According to PBEsol, NaLiS2 in P63/mmc (+1.6% uniaxial strain along [1-100]) has an atomic volume of 19.2 Å³/atom.
At the PBEsol level, CoCuNi in C2 shows an a of 4.279 Å, a b lattice parameter of 7.427 Å, a unit-cell parameter c of 4.274 Å, a ρ of 9.380 g cm⁻³, a mean nearest-neighbor separation of 2.440 Å and a lattice angle β of the conventional cell of 109.2 degrees.
At the MACE-MPA-0+D3(BJ) (machine-learned potential) level, LiTaO3 in Cmcm shows an atomic volume of 14.3 Å³/atom. Measurements on LiTaO3 (R3c) find a volume of 10.57 Å³/atom (293 K, diffraction).
According to PET-OMat-S (machine-learned potential), AlInPSb in P3m1 ((10-10) biaxial strain, ε = +2%) has a strain energy E_s of 6.096 meV atom⁻¹ and an average in-plane stress (σ_xx + σ_yy)/2 (tensile > 0) of 1.756 GPa.
According to r2SCAN, gallium vanadate (GaVO4) in P3_121 has a magnetic moment of 0.00 μB/atom.
According to PET-OMAD-S (machine-learned potential), C3PbSi3Sn in P3m1 has an elastic stiffness constant C11 of 235.4 GPa, an elastic stiffness constant C12 of 78.86 GPa, an elastic stiffness constant C13 of 16.21 GPa, an elastic stiffness constant C33 of 110.3 GPa and an elastic stiffness constant C44 of -27.85 GPa.
At the PBE level, Ga4Al2P3Bi3 in P-4m2 shows an atomic volume of 26.5 Å³/atom.
According to PET-MAD-S 1.6 (machine-learned potential), Ge3PbSi2 in C222_1 has a formation energy from the elements of 0.13 eV atom⁻¹.
According to r2SCAN, C3Si3Ta5Ti in Cm (remark: doubtful: it includes the strain energy of another functional's geometry) has a formation energy from the elements of -0.45 eV atom⁻¹.
According to PBEsol+D3, zinc-blende indium arsenide ((001) biaxial strain, ε = -3%) has a strain energy E_s of 12.14 meV atom⁻¹ and an average in-plane stress (σ_xx + σ_yy)/2 (tensile > 0) of -2.412 GPa.
According to LDA, InNi2Sb in P2_1 (at 9 GPa) has a mean density of states in a window of roughly ±0.2 eV centred on E_F of 0.415 states/eV per atom.
At the PBE+D3(BJ) level, ordered In0.5Ga0.5Se in R3m ([11-20] axis strained uniaxially by +2.4%) shows a calculated direct gap E_g,dir of 0.190 eV.
At the r2SCAN level, GeMgO2 in P4/nmm (remark: doubtful) shows a hole effective mass m_h* harmonically averaged over directions of 1.394 m_0.
According to PBE, rhombohedral potassium niobate in R3m ((0001) biaxial strain, ε = -0.8%) has a perpendicular strain ε_⊥ along the (0001) normal of 0.382 %.
At the PBEsol level, C2CoFeLu2 in Pmmm ((100) biaxial strain, ε = +1.2%) (remark: doubtful: the average over energy may be far from the value at the Fermi level itself, and can even change the other way) shows a mean density of states in a window of roughly ±0.2 eV centred on E_F of 0.656 states/eV per atom.
According to PBE+D3(BJ), ZnSiN2 in R3m has an atomic volume of 10.5 Å³/atom.